{"formula": "Sb₂STeSe", "sg": "P2/m, monoclinic", "xc": "r2SCAN+rVV10", "remark": "without LO-TO splitting", "highest phonon wavenumber at q = 0 (without LO–TO splitting) [1/cm]": 217}
{"formula": "SrZnO2", "sg": "R-3m", "case": "+2% biaxial strain in the (10-10) plane, other dimensions held", "xc": "DFT (r2SCAN)", "avg. NN distance rNN [Å]": 1.956, "minimum first-shell coordination distance d_min of Sr [Å]": 2.557, "maximum first-shell bond length around strontium [Å]": 2.573}
{"formula": "ZnPbSn₂SeTe₃", "sg": "Amm2, orthorhombic", "xc": "hybrid DFT (HSE06)", "heat of formation [eV/atom]": -0.37}
{"formula": "ZnGaInO₄", "sg": "R3m, rhombohedral", "case": "+4.5% shear deformation between [0001] and [112̄0]", "xc": "hybrid DFT (HSE06)", "calculated direct band gap [eV]": 2.931, "experimental value": "unstrained ZnGaInO4 (R-3m): band gap 3.27 eV (powder, optical gap)"}
{"formula": "GaNi₂Co", "sg": "P4/mmm, tetragonal", "case": "uniaxial strain ε = -2% along [001]", "xc": "WC", "magnetization M [μB/atom]": 0.48}
{"formula": "Pd₅FePt₂", "sg": "I4/mmm, tetragonal", "xc": "EAM (force field)", "atomic volume [Å³/atom]": 14.2}
{"formula": "IrMoTa₂", "sg": "Fm3̄m, cubic", "xc": "rVV10", "remark": "without LO-TO splitting", "highest phonon wavenumber at q = 0 (without LO–TO splitting) [1/cm]": 224}
{"formula": "MoZrSi₂", "sg": "Pmc2₁, orthorhombic", "xc": "hybrid DFT (HSE06)", "atomic volume [Å³/atom]": 15.6}